Computed values

orthorhombic In<sub>2</sub>AlP<sub>2</sub>Sb in Imm2, -1% biaxial strain in the (001) plane; WC; volume 26.6 Å3/atom
rhombohedral YSc<sub>3</sub>O<sub>6</sub> in R3, +2.4% uniaxial strain along [0001]; PBE; CBM effective mass 1.57 m₀
rhombohedral NiPt in R-3m; PBEsol; electronic density of states near the Fermi level (within about 0.2 eV) 1.482 states/eV per atom; mean Fermi velocity ⟨v<sub>F</sub>⟩ 3.336 10⁵ m/s; electron spin polarization in an energy window around E<sub>F</sub> -63.25 %; largest local spin magnetic moment μ<sub>spin</sub> 0.758 μB; orientationally averaged unscreened plasma frequency 7.021 eV; basal-plane Drude plasma energy ħω_p 7.454 eV [measured: Ni0.5Pt0.5 (alloy, Fm-3m): ordered moment 0.28 μB (for Ni, magnetic diffuse neutron scattering)]
LaAuO2 in R-3m; PBE; ΔE<sub>f</sub> -2.17 eV/atom